Calculated properties

At the DFT-r2SCAN level, Mg2ZrAu (space group P-3m1, trigonal) (remark: the magnetic order is undecided) shows a site magnetic moment (max.) of 0.78 μB, a magnetization of 0.00 T, an absolute DOS spin polarization at E_F of 0.00 % and an energy by which FM order is favored over the best competing order of -3 meV per magnetic atom.
According to r2SCAN+U, Ni2Ga2O5 (space group C2, monoclinic) has a density of 6.29 g/cc and an energy relative to competing phases of 29 meV/atom.
According to r2SCAN+rVV10, GaTiO2(AsO4) (space group P-1) has a density of 4.69 g/cc, an energy relative to competing phases of 72 meV/atom and a crystal binding energy relative to isolated atoms of 5.31 eV per atom.
At the DFT-r2SCAN level, Mn3Co (space group Immm, orthorhombic) (remark: the magnetic order is undecided) shows a site magnetic moment (max.) of 3.49 μB, a magnetization of 0.00 T, an absolute DOS spin polarization at E_F of 0.00 % and an energy by which FM order is favored over the best competing order of -215 meV per magnetic atom.
At the r2SCAN+rVV10 level, V3Se5 (space group C2/m) shows a site magnetic moment (max.) of 1.88 μB, an absolute DOS spin polarization at E_F of 98 % and an energy by which FM order is favored over the best competing order of 13 meV per magnetic atom.
At the r2SCAN+rVV10 level, CuBi3 (space group P-1) shows a density of 9.80 g/cc, an energy relative to competing phases of 49 meV/atom, a crystal binding energy relative to isolated atoms of 2.89 eV per atom and a D(E_F) of 0.17 per eV per atom.
According to DFT-r2SCAN, CrSi (space group I41md, tetragonal) has a site magnetic moment (max.) of 1.05 μB, a magnetization of 0.00 T, an absolute DOS spin polarization at E_F of 0.00 % and an energy by which FM order is favored over the best competing order of -17 meV per magnetic atom.
According to r2SCAN+rVV10, VCu3P2 (space group Pmc21) has a magnetization M of 0.0 μB per atom.
According to r2SCAN+U, Ni2InAlO5 (space group P21, monoclinic) has an atomic volume of 11 Å³/atom.
At the DFT-r2SCAN level, CoNi6Ga (space group R-3m, rhombohedral) shows a shear modulus of 94 GPa and a modulus of elasticity of 247 GPa.
At the DFT-r2SCAN level, Sr2Zn2TiN4 (space group Aea2) shows a density of 5.32 g/cc and a crystal binding energy relative to isolated atoms of 4.25 eV per atom.
According to DFT-r2SCAN, FeGa2Sn (space group P42/mnm, tetragonal) has an atomic volume of 18 Å³/atom.
According to r2SCAN+rVV10, Au4S (space group P-43m) has a magnetization M of 0.0 μB per atom.
At the r2SCAN+DMFT at 600 K with a fixed double counting, paramagnetic level, Fe3Pd (space group Fm-3m, cubic) (double counting: fixed, bands: r2scan, kelvin: 600) shows a gap in the paramagnetic DMFT spectral function of 0.0 eV, a largest long-time local moment (z component, paramagnetic DMFT) of 2.48 μB and a largest instantaneous local magnetic moment along one axis from DMFT of 2.73 μB.
According to DFT-r2SCAN, BaSn2 (space group R-3m) has an atomic volume of 38 Å³/atom. Experimentally, BaSn2 (P-3m1) has a volume of 34.65 Å³/atom (293 K, diffraction).
At the DFT-r2SCAN level, Ga5RuO4 (space group P1, triclinic) shows a formation energy from the elements of -1.4 eV per atom.
At the DFT-r2SCAN level, the (10-2) surface of FeSi (space group P21/c) shows a surface energy of 2.0 J m⁻².
According to DFT-r2SCAN, Mn3Al (space group Pm-3m, cubic) has a site magnetic moment (max.) of 3.48 μB, a magnetization of 0.00 T, an absolute DOS spin polarization at E_F of 0.00 % and an energy by which FM order is favored over the best competing order of -70 meV per magnetic atom.
According to DFT-r2SCAN, Sr3Al2N4 (space group Pnma, orthorhombic) has an atomic volume of 16 Å³/atom.
According to DFT-r2SCAN, Tl6Ba6Hf4IrTa7O36 (space group R-3m) has an atomic volume of 14 Å³/atom.
According to r2SCAN+rVV10, YCuAlP (space group P4/nmm) has an atomic volume of 19 Å³/atom.
At the r2SCAN+U level, FeTi(BO3)2 (space group P-31c) shows a formation energy from the elements of -2.6 eV per atom.
According to HSE06+D3, BiNiO2F (space group Cm) has a site magnetic moment (max.) of 1.69 μB, a magnetization of 0.00 T and an energy by which FM order is favored over the best competing order of -53 meV per magnetic atom.
At the DFT-r2SCAN level, Na5PI2 (space group R-3m, rhombohedral) shows a formation energy from the elements of -0.9 eV per atom.
At the r2SCAN+U level, TiO (space group R-3, rhombohedral) shows a site magnetic moment (max.) of 0.82 μB, a magnetization of 0.00 T and an energy by which FM order is favored over the best competing order of -98.1 meV per magnetic atom.
According to DFT-r2SCAN, ScMn3Si (space group Cmcm) has a magnetization M of 0.0 μB per atom.
According to DFT-r2SCAN, AuGaGeO5 (space group P-1, triclinic) has an atomic volume of 12 Å³/atom.
According to DFT-r2SCAN, NbCrMnGaC2 (space group P-6m2, hexagonal) has a magnetization M of 0.0 μB per atom.
At the DFT-r2SCAN level, BaTi3Ga5 (space group P4/mmm, tetragonal) (remark: the magnetic order is undecided) shows a magnetization M of 0.2 μB per atom.
According to r2SCAN+rVV10, Fe2SiO3Se (space group Cmcm, orthorhombic) has a theoretical smallest direct band-gap energy E_g,dir of 0.92 eV.
At the DFT-r2SCAN level, Cs4InSn2Bi (space group C2/c) shows a density of 4.74 g/cc, an energy relative to competing phases of 44 meV/atom and a crystal binding energy relative to isolated atoms of 2.15 eV per atom.
According to DFT-r2SCAN, the (112) LuVRu4Sn2 surface (space group P4/mmm, tetragonal) has a surface energy of 2.0 J m⁻².